CeEuAgTe2Se (Cmcm) was studied in HSE, where its calculated band gap equals 1.33 eV.

CoMn2FeN4 (I-4) was studied in HSE, where its calculated band gap equals 0.00 eV.

TlBa2ReN4 (P21/m) was studied in HSE, where its calculated band gap equals 2.74 eV.

Within HSE, Sr3MnSnO7 (I4mm) is found to have a calculated band gap of 1.80 eV.

In the lab, Fe2B2O5 (P-1) shows a band gap of 3.6 eV (absorption edge from diffuse reflectance). Fe2B2O5 (P-1) was studied in HSE, where its calculated band gap equals 3.50 eV.

NiCr15O24 (R3) was studied in HSE, where its calculated band gap equals 0.00 eV.

Within HSE, K2ZnTiSe4 (I-4) is found to have a calculated band gap of 2.29 eV.

CaPdSn (P-62m) was studied in HSE, where its calculated band gap equals 0.00 eV.

Within HSE, RbBiTeSe (R3m) is found to have a calculated band gap of 1.69 eV.

Au3InSn (P21/m) was studied in HSE, where its calculated band gap equals 0.00 eV.

BaHg4F12 (Im-3m) was studied in HSE, where its calculated band gap equals 0.00 eV.

In experiments on Cd3ZnO4 (alloy, Fm-3m), the optical gap is 2.8 eV. Cd3ZnO4 (Pmn21) was studied in HSE, where its calculated band gap equals 1.30 eV.

Fe2Sc2O7 (Fd-3m) was studied in HSE, where its calculated band gap equals 0.00 eV.

In2SiF8 (C2/m) was studied in HSE, where its calculated band gap equals 3.23 eV.

ScCrBr6 (P-31c) was studied in r2SCAN+U+rVV10, where its calculated band gap equals 2.34 eV.

Within HSE, LiGdNiPb (F-43m) is found to have a calculated band gap of 0.44 eV.

Mg3Mo2O8(SeO3) (P-1) was studied in HSE, where its calculated band gap equals 4.04 eV.

Within GW (G0W0@r2SCAN), koettigite (Zn3(AsO4)2·8H2O) is found to have a calculated band gap of 6.65 eV.

Within r²SCAN, KPtO3 (R-3) is found to have a calculated band gap of 0.00 eV.

PaHCl2 (P63/mmc) was studied in HSE, where its calculated band gap equals 0.22 eV.

Within HSE, CuMg9O10 (C2/m) is found to have a calculated band gap of 3.16 eV.

Ti2InS (R3m) was studied in r²SCAN, where its calculated band gap equals 0.00 eV.

Ba2AlSbAs (P21/m) was studied in HSE, where its calculated band gap equals 0.00 eV.

Cs2VIBr5 (I4mm) was studied in HSE, where its calculated band gap equals 1.15 eV.